Formula & Symmetry & System & Theory & Remark & Result & lab value \\
\hline
sodium metagallate & I-42d & (100) biaxial strain, ε = -3% & r²SCAN & - & static permittivity 7 & - \\
strontium aluminum carbide (SrAl₂C₂) & P-3m1 & - & GGA-PBEsol & - & static permittivity 23 & - \\
VB2 & P63/mmc & - & r2SCAN+rVV10 & - & density of states within about 0.4 eV of the Fermi level 0.208 states/eV per atom & - \\
scandium aluminum nitride (ScAl₅N₆) & P-4m2 & (110) biaxial strain, ε = -0.8% & r²SCAN & - & volume 11 Å³/atom & - \\
Sn₃TeSe₈ & R-3m & - & r2SCAN+D3(BJ) & - & lowest optical phonon at the zone centre (negative if imaginary) 55.81 cm⁻¹ & - \\
beryllium manganese sulfide (BeMn₃S₄) & Cm & - & HSEsol & - & volume 19 Å³/atom & - \\
Mg₆NPAs₂ & Fm-3m & - & HSE & - & mean electron mass 0.09 m_e & - \\
lithium calcium nitride (LiCaN) & Pnma & - & WC & - & calculated smallest direct gap 1.414 eV & - \\
CaRu₂GeAs & I4mm & (100) biaxial strain, ε = -0.5% & r²SCAN & without LO-TO splitting & top optical phonon 287 cm-1 & - \\
SiGe₃ & R-3m & - & SOGGA & - & energy of formation 0.0 eV/atom & - \\
Hf-Al compound Hf₅Al & Cmmm & - & r2SCAN-L & - & volume 21 Å³/atom & - \\
beryllium monoxide & P4₂/mnm & +4.5% strain along the [100] axis, no transverse cell relaxation & GGA-PBEsol & - & static permittivity 7 & unstrained BeO (P63mc): static permittivity = 6.6 \\
scandium manganese ruthenium silicide (ScMnRuSi₂) & I-4m2 & - & GGA-PBEsol & doubtful: it relaxed to a cell whose proportions differ from the given one's by over 8% & volume 15 Å³/atom & - \\
B5P2As2Sb & R3m & - & r²SCAN & - & density 4.692 g/cm³; mean distance to the nearest neighbour 2.022 Å; lattice constant a 3.383 Å; lattice constant c 41.53 Å; mean distance from the B site to its 4 nearest neighbours 2.075 Å & - \\
Al₂BAs₃ & P3m1 & under uniaxial strain of +1% in the [0001] direction & N12 & - & energy relative to the unstrained cell 1.036 meV/atom; uniaxial stress, positive in tension 1.795 GPa & - \\
InSbGeTe4 & R3m & +2% biaxial strain in the (0001) plane & rVV10 & - & volume 32 Å³/atom & - \\
Sr-Rh-Zn compound SrRhZn & P4/nmm & - & r²SCAN & - & resistivity times mean free path, ρλ (along c) 38.32 10⁻¹⁶ Ω m² & - \\
ditantalum carbide & Fd-3m & - & rMS-RPBEl & - & density of states within about 0.4 eV of the Fermi level 0.653 states/eV per atom & - \\
L21 MnPd₂In & - & - & r²SCAN & - & density 9.807 g/cm³; mean distance to the nearest neighbour 2.761 Å; lattice constant a 6.375 Å; mean distance from the Mn site to its 8 nearest neighbours 2.761 Å & a = 6.373 Å (polycrystal, X-ray diffraction) \\
YRu2SiP & I4mm & - & HSE & - & energy of formation -1.2 eV/atom & - \\
CuRuCo4Ni4 & P2/m & - & HSEsol & - & calculated band gap 0.0 eV & - \\
lead zinc telluride (PbZnTe₂) & P-4m2 & - & EV93 & - & calculated band gap 0.6 eV & - \\
W-Al compound W₅Al & P4/mmm & same cell size and shape as Cr₅Al & WC & - & density of states within about 0.2 eV of the Fermi level 0.717 states/eV per atom & - \\
Au-Ag-Al compound Au₂Ag₂Al & I4/mmm & - & LDA+SOC & doubtful: it includes the strain energy of another functional's geometry & energy of formation -0.2 eV/atom & - \\
zirconium oxide (Zr₂O) & P-3m1 & - & HISS & - & calculated band gap 0.0 eV & - \\
rubidium gold iodide (Rb₄AuI₃) & Cmmm & - & PBEsol+D3 & - & volume 46 Å³/atom & - \\
LaRuBN & P4/nmm & - & DFT-LDA & - & energy of formation -1.1 eV/atom & - \\
Hf4Mo & R-3m & - & LAK & - & volume 22 Å³/atom & - \\
YNi2Zn4 & I4/mmm & - & r²SCAN & - & volume 14 Å³/atom & - \\
LaPd2Ga & P63/mmc & - & HSE & - & density of states within about 0.2 eV of the Fermi level 0.404 states/eV per atom & - \\
Ca₂Sn₂SbP & P4mm & - & PET-MAD-S 1.6 (machine-learned potential) & - & volume 29 Å³/atom & - \\
lithium tetrathioantimonate & P-43m & (001) biaxial strain, ε = -0.5% & DFT-LDA & - & calculated smallest direct gap 1.195 eV & - \\